DFT results

HSE06@PBE predicts that CaCdSi2O6 [C2/c, #15] has a calculated band-gap energy of 5.52 eV. GGA-PBEsol predicts that the (100) surface of CeCu2Ge2 [I4/mmm] (8.2 Å film) has a calculated band-gap energy of 0.00 eV. When bulk CeCu2Ge2 (I4/mmm) is measured, the band gap is 0 eV (a metal, no gap). HSE06@PBE predicts that a 2D sheet of WMoS4 [Cm, #8] (1 layer) has a calculated band-gap energy of 2.37 eV. As measured, WMoS4 (alloy, P63/mmc) has a band gap of 2.2 eV (1 layer, 300 K, scanning tunnelling spectroscopy). PBE0@PBE gives Cd2Hg2MgZnTe6 [C2, #5] a calculated band-gap energy of 1.74 eV. HSEsol gives a sheet of MoSeTe [Pmn21] (2 layers) a calculated band-gap energy of 0.29 eV. AM05 predicts that TiTaSi4 (010) [Amm2, #38] (5.3 Å film) has a calculated band-gap energy of 0.00 eV. HSE gives orthorhombic LaInO3 [Pnma] a calculated band-gap energy of 4.38 eV. PBEsol+D3(BJ) gives a 2D sheet of InTe [R3m, #160] (3 layers) a calculated band-gap energy of 0.63 eV. In experiments on InTe (P63/mmc), the band gap is 1.8 eV (film, 2 layers, scanning tunnelling spectroscopy). rev-vdW-DF2 predicts that ZrPt2Se3Te3 [Cm, #8] has a calculated band-gap energy of 0.00 eV. HSE06@PBE gives GeSiO4 (100) [P-42_1m, #113] (4.3 Å film) a calculated band-gap energy of 5.01 eV. HSE gives Al3InGaAs5 [Pm, #6] a calculated band-gap energy of 1.70 eV. PW91 predicts that W3Mo2 (001) [C2/m, #12] (10.0 Å film) has a calculated band-gap energy of 0.00 eV.